Computed values

With a study of an altermagnet's splitting in HSE06 (with r2SCAN+rVV10's k-mesh correction), we obtain for TaNaF4 (P21/c) a mean altermagnetic splitting in HSE06 of 0.007 eV.
With HSE06, we obtain for K2O (I41/amd) a calculated band gap of 1.46 eV.
With r2SCAN, we obtain for AlAgMg (Cmcm) a bulk modulus of 82 GPa.
Calculations on Na2CsBO3 (Pmmn) with r2SCAN+rVV10 yield an energy of formation of -2.17 eV/atom.
With r2SCAN, we obtain for tetragonal HfH2 a density of 11.59 g/cm³, a cohesive energy of 4.21 eV/atom and a states at Fermi level of 0.16 per eV per atom. Measurements on it find a density of 11.37 g/cm³ (tetragonal, 298 K).
Calculations on Ba2SbI (R-3m) with PBE yield a density of 4.64 g/cm³, an energy above competing phases of -44 meV/atom and a cohesive energy of 3.37 eV/atom.
Calculations on Hg2TeI2 (Cc) with HSE06 yield a calculated least direct gap of 2.01 eV, a density of 6.23 g/cm³ and an energy above competing phases of 19 meV/atom.
Calculations on MoLiO2 (F-43m) with HSE06 yield a calculated least direct gap of 2.89 eV.
Calculations on CoK3S3 (C2/m) with r2SCAN yield a volume of 28.0 Å³/atom.
Calculations on CoPt2Se4 (Fd-3m) (j: 0.44, double counting: fixed, kelvin: 600) with PBEsol+DMFT at 600 K with J = 0.44 eV and a fixed double counting, paramagnetic yield a paramagnet's gap by DMFT of 0.0 eV, a mass enhancement by DMFT of 1.5, an electronic heat capacity coefficient γ by DMFT, per formula unit of 15.2 mJ/(mol K²), a paramagnet's largest lasting local moment along one axis by DMFT of 0.4 μB and a largest instantaneous local moment along one axis by DMFT of 1.45 μB.
With r2SCAN, we obtain for hcp FeH a largest atomic moment of 2.49 μB, a magnetisation of 2.19 T, a size of the spin polarisation at Fermi level of 64 % and a lead of parallel spins over the best other order of 40 meV per magnetic atom. Experimentally, FeH (ε' (double hcp), P63/mmc) has a saturation moment per atom of 1.1 μB (0 K, approximate, x about 1).
Calculations on Fe2O3 (Cmc21) with r2SCAN+U+rVV10 yield a density of 3.40 g/cm³. Experimentally, Fe2O3 (α (hematite), R-3c) has a density of 5.26 g/cm³.
With HSE06, we obtain for CuSrN (I4/mmm) a volume of 18.5 Å³/atom. As measured, CuSrN (Pnma) has a volume of 17.92 Å³/atom (diffraction).
Calculations on ZnPt2Rh6W (P2/m) with r2SCAN yield a shear modulus of 113 GPa and a Young's modulus of 296 GPa.
With PBE, we obtain for Ga2Pd7 (C2/m) a volume of 15.1 Å³/atom.
With r2SCAN+rVV10, we obtain for ordered Hg0.5Cd0.5Se (I-42d) a mass that the first step takes up as O2 of 10.2 %.